Calculated properties

1. Mo2IrRh in P4/mmm, no. 123, +2.4% (001) biaxial strain: r²SCAN (remark: doubtful: differences from other cells or methods may come from unequal k-meshes, smearings or other settings; without LO-TO splitting) highest Γ-point phonon frequency 182 1/cm
2. ZnSiN2 in R3m, at 10 GPa: DFT-LDA calculated band gap 1.0 eV
3. ordered KNaS0.5Se0.5 in P4mm, no. 99: LAK cell volume per atom 27 Å^3/atom
4. ordered Sc0.5In0.5YN2 in C2/m, no. 12: GGA-PBEsol total (electronic + ionic) dielectric constant 49
5. Zr5V in C2/m, no. 12: MACE-MPA-0 (machine-learned potential) formation energy per atom 0.1 eV atom⁻¹
6. LaAg2Si2 in Fmmm, no. 69: SevenNet-0 (machine-learned potential) cell volume per atom 20 Å^3/atom [measured: LaAg2Si2 (I4/mmm): volume 19.63 Å³/atom (diffraction)]
7. ZrPtPdIn in F-43m, no. 216: HSE elastic modulus C44 64.33 GPa, ν_VRH 0.393
8. stannite Cu2MnSnSe4 in I-42m, +2% biaxial strain in the (001) plane, other dimensions held: GGA-PBEsol calculated band gap 0.0 eV [measured: unstrained Cu2MnSnSe4 (kesterite, I-4): band gap 0.88 eV (direct)]
9. PdInSb in P3m1, no. 156: MS2 average DOS within approximately ±0.2 eV of the Fermi level 0.426 states/eV per atom, Fermi-surface average of vF 9.337 10⁵ m/s
10. Pt2B in P63/mmc, no. 194, +2.25% (0001) biaxial strain: r2SCAN+SOC average DOS within approximately ±0.2 eV of the Fermi level 0.517 states/eV per atom, average in-plane normal stress (+ tensile, − compressive) 6.750 GPa
11. Nb3Pt2 in I4/mmm, no. 139: HSE average DOS within approximately ±0.2 eV of the Fermi level 0.595 states/eV per atom
12. Mo2AlC in R-3m: SOGGA11 formation energy per atom -0.2 eV atom⁻¹
13. Mo8CrW in P-1, no. 2: BEEF-vdW average DOS within approximately ±0.2 eV of the Fermi level 0.680 states/eV per atom
14. OsSi4P4 in P1, no. 1, +3% strain along [010], no Poisson relaxation: TASK calculated direct gap Eg,dir 2.415 eV
15. Hf2PtSe3STe2 in Cm, no. 8, +1% (001) biaxial strain: HSE06+D3(BJ) calculated direct gap Eg,dir 1.060 eV
16. Nb3Rh in Pm-3n: HSE (remark: doubtful: it includes the strain energy of another functional's geometry) formation energy per atom -0.4 eV atom⁻¹